Task: estimate the PBEsol result for B2 TiZn [Pm-3m] (-1.6% biaxial strain in the (001) plane).
Answer: calculated band gap 0.00 eV

Task: estimate the PET-OMat-S (machine-learned potential) result for rhombohedral Mo2N [R-3m, no. 166] (-1.5% biaxial strain in the (0001) plane).
Answer: volume 11.9 Å³ per atom
Experiment gives unstrained Mo2N (I41/amd) a volume of 11.76 Å³/atom (diffraction).

Task: estimate the PBEsol result for tetragonal Ba2ZrSnO6 [P4/mmm, no. 123].
Answer: formation energy -2.90 eV per atom

Task: estimate the MS2 result for cubic Au2PtSn [Fm-3m, no. 225].
Answer: density of states within about 0.2 eV of the Fermi level 0.469 states/eV per atom and mean Fermi velocity 7.631 10⁵ m/s

Task: estimate the PBEsol result for trigonal Zr2NbN3 [P-3m1, no. 164] (+1% biaxial strain in the (0001) plane).
Answer: density of states within about 0.2 eV of the Fermi level 0.375 states/eV per atom, energy relative to the unstrained cell 3.164 meV/atom and mean in-plane stress, positive in tension 4.546 GPa

Task: estimate the LDA result for trigonal AuCuSn2 [P-3m1, no. 164] (-3% uniaxial strain along [0001]) (remark: doubtful).
Answer: energy relative to the unstrained cell 10.03 meV/atom

Q: What does PBEsol give for rhombohedral ordered Hf0.25Zr0.75O2 [R-3m, no. 166]?
A: The formation energy is -3.55 eV per atom.

Task: estimate the HSE06@PBE result for a 2D slab of ordered W0.5Mo0.5O3 (-1% uniaxial strain in its plane, at right angles to a shortest lattice vector).
Answer: calculated smallest direct gap 3.565 eV

Q: What does AM05 give for trigonal ZrMoN2 [P3m1, no. 156]?
A: The volume is 10.9 Å³ per atom.

Task: estimate the PBE0 result for triclinic SeS [P1, no. 1] (P1 order with 33% unlike pairs) (remark: doubtful: it includes the strain energy of another functional's geometry).
Answer: energy relative to the C2 order with 100% unlike pairs -30.38 meV/atom

Task: estimate the PBEsol result for monoclinic ordered CdSe0.25Te0.75 [C2/m, no. 12].
Answer: formation energy -0.30 eV per atom

Q: What does PBEsol give for cubic ZnCdGa4O8 [F-43m, no. 216] (at 7.5 GPa)?
A: The lattice constant a is 8.395 Å, the density is 6.565 g/cm³, the mean distance to the nearest neighbour is 1.978 Å, the shortest distance from Zn to its first shell of neighbours is 1.983 Å, the longest distance from Zn to its first shell of neighbours is 1.983 Å and the change in volume is -3.780 %.

Task: estimate the PBE result for CdZn2S3 [P3m1] (+0.8% biaxial strain in the (0001) plane).
Answer: electron effective mass 0.16 electron masses

Q: What does PBEsol give for Mg2GeSiO6 [R3] (+2% biaxial strain in the (0001) plane)?
A: The volume is 9.6 Å³ per atom.

Q: What does PET-MAD-S 1.6 (machine-learned potential) give for CoNiGeSi [P21] (-1% biaxial strain in the (001) plane)?
A: The energy relative to the unstrained cell is 1.604 meV/atom and the mean in-plane stress, positive in tension is -2.234 GPa.

Q: What does PW91 give for orthorhombic MnNbC2 [Amm2, no. 38]?
A: The magnetic moment is 0.24 μB per atom.